{"formula": "SnSi3", "sg": "P3m1", "case": "neutral Si vacancy (next to 4 Si), 36-atom cell, Si-rich", "xc": "MACE-MPA-0 (machine-learned potential)", "energy of formation [eV]": 0.8}
{"formula": "Al4GaSb5", "sg": "Cm", "case": "neutral antimony-on-aluminum antisite defect (Sb(Al)) (site 2 of 2), supercell size: 50 atoms", "xc": "DFT-r2SCAN", "remark": "doubtful", "calculated maximum gap around the Fermi energy [eV]": 0.631, "calculated energy of the lowest unoccupied state relative to the highest occupied state [eV]": 0.631, "lab value": "Al0.8Ga0.2Sb (alloy, F-43m): band gap = 1.49 eV (300 K, cast ingot, p-type 8.6e17 to 2.8e18 cm-3, optical)"}
{"formula": "AlCdGaS4", "sg": "P2", "case": "mercury replacing cadmium (Hg(Cd)) (site 2 of 2), substituted fraction x = 1/4", "xc": "DFT-PBE", "substitutional energy [eV]": 1.0}
{"formula": "CdMgOS2Zn", "sg": "Cmc2_1", "xc": "PBE+D3(BJ)", "electron band mass [m₀]": 0.19}
{"formula": "Li2NaSb", "sg": "P6_3mc", "xc": "DFT-PBEsol", "electron band mass [m₀]": 0.34}
{"formula": "Pb8S3Se5", "case": "nanosheet", "xc": "DFT (LDA)", "formation energy from the elements [eV atom⁻¹]": -0.2}
{"formula": "calcite-type CCdO3", "xc": "DFT-PBEsol", "atomic volume [Å3/atom]": 11, "lab value": "volume = 11.39 Å³/atom (diffraction)"}
{"formula": "LaYAl2O6", "sg": "R32", "case": "Cd substituting for Al, 1 in 8", "xc": "DFT-PBEsol", "calculated maximum gap around the Fermi energy [eV]": 4.441, "calculated energy of the lowest unoccupied state relative to the highest occupied state [eV]": 0.000}